DFT results

Calculations on a calcium atom occupying a potassium lattice site (Ca_{K}) in monoclinic K2RuF2Cl4 in C2/m (substituted fraction x = 1/8) with HLE16 (remark: doubtful: the moment doesn't fit the electron count, so bands are partly filled on this k-mesh) yield a net spin moment of the cell of 3.886 μB and a largest spin moment on one atom of 1.708 μB.
With LDA, we obtain for the tetragonal CdZnS2(100) surface in P-4m2 (9.8 Å thick layer) (remark: doubtful: it includes the strain energy of another functional's geometry) a surface energy of 0.6 J/m².
Calculations on a sodium atom occupying a nickel lattice site (Na_{Ni}) in O1-NiO2 in P-3m1 (substituted fraction x = 1/9) with r2SCAN+rVV10 yield a calculated widest gap near the Fermi level of 0.253 eV and a calculated gap between filled and empty levels of 0.253 eV.
With PBEsol, we obtain for a neutral silver-on-aluminum antisite (Ag_{Al}) (site 1 of 3) in rhombohedral AgAl6 in R-3m (supercell of 28 atoms) a density of states within about 0.4 eV of the Fermi level of 0.352 states/eV per atom.
Calculations on monoclinic Au8InSn2 in C2/m with PBEsol yield a density of states within about 0.4 eV of the Fermi level of 0.340 states/eV per atom.
With r²SCAN, we obtain for triclinic Sn3SbBi3 in P-1 a lattice constant a of 7.059 Å, a lattice constant b of 7.059 Å and a lattice constant c of 9.373 Å.
With r²SCAN, we obtain for rhombohedral La2PtAl in R3m a lattice constant a of 4.574 Å, a lattice constant c of 16.93 Å, a density of 8.118 g/cm³, a mean distance to the nearest neighbour of 2.874 Å and a shortest distance between two atoms of 2.651 Å.
With PET-OMat-S (machine-learned potential), we obtain for SrAuAg in Pnma a shear modulus (Hill average) of 15.05 GPa, a Young's modulus (Hill average) of 40.75 GPa, a Poisson's ratio (Hill average) of 0.354, a longitudinal speed of sound in a polycrystal of 2.807 km/s, a transverse speed of sound in a polycrystal of 1.335 km/s and an elastic Debye temperature of 151.5 K.
Calculations on a neutral nickel-on-yttrium antisite (Ni_{Y}) (14-fold site) in orthorhombic Y5Ni2Bi in Fmmm (32 atoms per supercell, pure elements as reference) with HSE06 (remark: doubtful: it includes the strain energy of another functional's geometry) yield a formation energy of 0.0 eV.
With PET-MAD-S 1.6 (machine-learned potential), we obtain for TaW4Mo5 in P4/mmm a formation energy of 0.0 eV per atom.
With r²SCAN, we obtain for a chromium atom occupying a gallium lattice site (Cr_{Ga}) in delafossite AgGaO2 in R-3m (substituted fraction x = 1/7) a calculated widest gap near the Fermi level of 1.020 eV and a calculated gap between filled and empty levels of 1.020 eV. When undoped AgGaO2 (R-3m) is measured, the optical gap is 2.4 eV (powder, optical onset).
With r²SCAN, we obtain for orthorhombic Mn6Rh5Pd in Cmmm a longitudinal speed of sound in a polycrystal of 5.464 km/s, a transverse speed of sound in a polycrystal of 2.982 km/s and an elastic Debye temperature of 410.4 K.
Calculations on the (11-20) surface of LaY4Al2 in R-3m (8.0 Å film) with HSE06 (remark: doubtful: it includes the strain energy of another functional's geometry) yield a surface energy of 1.1 J/m².
Calculations on monoclinic Hf2Zr2CoRuSi4 in Cm with r²SCAN yield a formation energy of -0.9 eV per atom.
Calculations on rhombohedral CrI3 in R-3 with HISS yield a largest spin moment on one atom of 3.377 μB. When it is measured, the ordered moment is 3 μB (for Cr, 4 K, neutron powder diffraction).
With r²SCAN, we obtain for F substituting for O in NiTeO2 in R-3m (1 in 16) a lattice constant a of 3.153 Å, a lattice constant c of 18.64 Å, a mean distance from the doped site to its 4 nearest neighbours of 2.192 Å and a change in volume per atom of 1.240 %.
With HSE06, we obtain for monoclinic Au2Pd3Sn2 in C2/m a density of states within about 0.4 eV of the Fermi level of 0.284 states/eV per atom.
With LDA, we obtain for Y4GeBiSe2 in P2/m a density of states within about 0.4 eV of the Fermi level of 0.285 states/eV per atom.
Calculations on cubic Co3Al in Fm-3m with PBEsol+DMFT yield a calculated band gap of 0.0 eV.
With HSE06+D3(BJ), we obtain for a sheet of PuI3 in Cmcm (2 layers) (remark: doubtful) an electron affinity of 4.4 eV.
Calculations on a sulfur atom occupying a nitrogen lattice site (S_{N}) (6-fold site) in orthorhombic Ba2VN3 in Cmcm (substituted fraction x = 1/18) with HSE06 (remark: doubtful: it includes the strain energy of another functional's geometry) yield a substitution energy of 0.5 eV.
With optB86b-vdW+SOC, we obtain for a two-dimensional (2D) nanosheet of rhombohedral Ag2MoBr6 in R-3 (number of layers: 2) a density of states within about 0.2 eV of the Fermi level of 0.574 states/eV per atom, a largest spin moment on one atom of 1.816 μB and a largest orbital moment on one atom, in size of 0.071 μB.
Calculations on a neutral bismuth monovacancy (V_{Bi}) (next to 8 Bi and 4 La) in tetragonal CaLaBi6 in P4/mmm (supercell of 32 atoms) with HSE03 yield a density of states within about 0.4 eV of the Fermi level of 0.521 states/eV per atom.
With mBEEF, we obtain for C substituting for N (next to 1 In, 3 Sc and 2 Y) in YSc4InN6 in Pm (1 in 12) (remark: doubtful: the moment doesn't fit the electron count, so bands are partly filled on this k-mesh) a net spin moment of the cell of 0.684 μB and a largest spin moment on one atom of 0.180 μB.
With HSE12s, we obtain for the (001) surface of NaCuF3 in Pnma (5.4 Å film) a magnetic moment of 0.2 μB per atom.
Calculations on a neutral antimony-on-aluminum antisite (Sb_{Al}) in tetragonal InGa2AlSb4 in I-4 (32 atoms per supercell, pure elements as reference) with HSE06 (remark: doubtful: it includes the strain energy of another functional's geometry) yield a formation energy of 2.2 eV.
With HSE06, we obtain for tetragonal WPt5Cu4 in P4/mmm a calculated band gap of 0.0 eV.
Calculations on a substitutional tungsten dopant (W_{Pd}) in cubic Pd in Fm-3m (substituted fraction x = 1/27) with AM05 yield a density of states within about 0.4 eV of the Fermi level of 1.419 states/eV per atom.
With HSE06, we obtain for a phosphorus atom occupying an antimony lattice site (P_{Sb}) in rhombohedral LaZnSbS in R-3m (substituted fraction x = 1/8) a substitution energy of 0.0 eV.
Calculations on an iron atom occupying a silver lattice site (Fe_{Ag}) in wurtz-stannite Ag2CdGeS4 (substituted fraction x = 1/8) with PBEsol yield a net spin moment of the cell of 3.074 μB and a largest spin moment on one atom of 2.651 μB.
With r²SCAN, we obtain for a titanium atom occupying a tin lattice site (Ti_{Sn}) in stannite-type Ag2ZnSnS4 (substituted fraction x = 1/4) a substitution energy of -2.6 eV.
With HSE06, we obtain for an yttrium atom occupying a gadolinium lattice site (Y_{Gd}) in orthorhombic GdLa3O in Cmmm (substituted fraction x = 1/6) a density of states within about 0.4 eV of the Fermi level of 0.693 states/eV per atom, a spin polarisation near the Fermi level of 0.59 %, a net spin moment of the cell of 7.267 μB and a largest spin moment on one atom of 7.862 μB.